WC predicts that tetragonal CrMoPd$_8$ (space group #83) (at the lattice parameters of CrMoNi$_8$) has a density of states within about 0.2 eV of the Fermi energy of 0.665 states/eV per atom.
hybrid DFT (HSE06) gives orthorhombic Ti$_5$Mo$_3$ (space group #25) a V/N of 16 Å3/atom.
DFT (r2SCAN) predicts that rhombohedral Al$_5$As$_2$P$_3$ (space group #160) (biaxially strained by +1.5% in the (0001) plane) has a lowest optical-branch frequency at the BZ center (negative for an imaginary mode) of 65.29 cm-1, a direction-averaged optical dielectric constant of 7.720, an isotropically averaged refractive index n(λ → ∞) of 2.778 and an extraordinary minus ordinary refractive index of -0.028.
DD-r2SCANH gives orthorhombic CsC (space group #71) a calculated E$_g$^dir of 5.701 eV.
DFT (PBEsol) predicts that tetragonal MoRh$_3$Zn$_2$ (space group #123) has a basal-plane ρλ of 6.785 10⁻¹⁶ Ω m², a (ρλ)_c of 13.79 10⁻¹⁶ Ω m², a ν (Hill average) of 0.307, a polycrystalline longitudinal sound velocity of 5.734 km s⁻¹, a transverse elastic wave velocity in the polycrystal of 3.026 km s⁻¹ and a Debye temperature Θ$_D$ from the average sound velocity of 422.7 K.
DFT (r2SCAN) gives rhombohedral Co$_4$P$_4$SeS$_3$ (space group #146) a V/N of 14 Å3/atom.
DFT (PBEsol) gives monoclinic BaCaH$_2$O$_2$At$_2$ (space group #8) a V/N of 25 Å3/atom.
rSCAN gives cubic Cd$_4$SnSiO$_8$ (space group #216) a calculated energy gap of 1.2 eV.
evGW0@r2SCAN gives orthorhombic MgCd$_3$SeTe$_3$ (space group #25) a calculated E$_g$^dir of 2.018 eV.
DFT (PBEsol) gives tetragonal Rb$_2$Ca$_2$SbBi (space group #99) (remark: without LO-TO splitting) a highest-frequency Γ mode without LO–TO splitting of 192 cm-1.
DFT (PBEsol) gives tetragonal HfRu$_2$As$_2$ (space group #139) a density of states within about 0.2 eV of the Fermi energy of 0.392 states/eV per atom.
DFT (PBEsol) gives trigonal InB$_3$AsSb$_3$ (space group #156) a V/N of 20 Å3/atom.
hybrid DFT (HSE06) gives SnS2 (space group Fd-3m) a calculated E$_g$^dir of 2.265 eV. Experimentally, SnS2 (P-3m1) has a smallest direct gap of 2.88 eV (optical measurement).
mBEEF gives trigonal Mg$_2$Hf$_4$CN (space group #164) a formation energy of -0.7 eV atom⁻¹.
r2SCAN+D3(BJ) predicts that trigonal Zr$_2$S$_2$SeTe (space group #156) (biaxially strained by +1% in the (0001) plane) (remark: without LO-TO splitting) has a highest-frequency Γ mode without LO–TO splitting of 313 cm-1.
hybrid DFT (HSE06) predicts that trigonal CdBeZn$_2$S$_4$ (space group #156) (+4.5% shear deformation between [1-100] and [0001]) has a calculated E$_g$^dir of 2.929 eV.
hybrid DFT (HSE06) gives monoclinic TiRhZn (space group #15) a calculated energy gap of 0.0 eV.
DFT (PBEsol) predicts that tetragonal Zr$_2$Co (space group #140) (remark: without LO-TO splitting) has a highest-frequency Γ mode without LO–TO splitting of 206 cm-1.
hybrid DFT (HSE06) gives tetragonal Ag$_5$Cu$_3$ (space group #123) (ε_[110] = -1.5%, uniaxial) a density of states within about 0.2 eV of the Fermi energy of 0.222 states/eV per atom, an E$_{strain}$ of 0.969 meV/atom and a uniaxial stress (tension positive) of -1.119 GPa.
PET-MAD-S 1.6 (machine-learned potential) gives monoclinic HfZr$_3$GeSi (space group #5) a transverse elastic wave velocity in the polycrystal of 3.067 km s⁻¹ and a Debye temperature Θ$_D$ from the average sound velocity of 375.2 K.
PET-OMat-S (machine-learned potential) predicts that wurtzite MgSe (space group P63mc) (+3.6% biaxial strain in the (11-20) plane) has an isotropic average of the lattice thermal conductivity tensor at 300 K of 17.34 W/m-K, a phonon thermal conductivity perpendicular to the c-axis at 300 K of 16.94 W/m-K, a κ$_L$ along the c axis at 300 K of 18.14 W/m-K and an orientation-averaged phonon thermal conductivity at 300 K for isotopically pure material of 18.46 W/m-K.
r2SCAN+rVV10 gives tetragonal Cs$_2$MgPbS$_4$ (space group #121) a directional harmonic mean hole mass ⟨1/m$_h$*⟩⁻¹ of 0.782 mₑ.
hybrid DFT (HSE06) predicts that PdNi2Tl (space group P4/mmm) (remark: doubtful) has a formation energy of -0.1 eV atom⁻¹.
PET-MAD-S 1.6+D3(BJ) (machine-learned potential) predicts that hexagonal TeAsCl (space group #186) has an elastic modulus C$_{44}$ of 17.66 GPa and a ν (Hill average) of 0.235.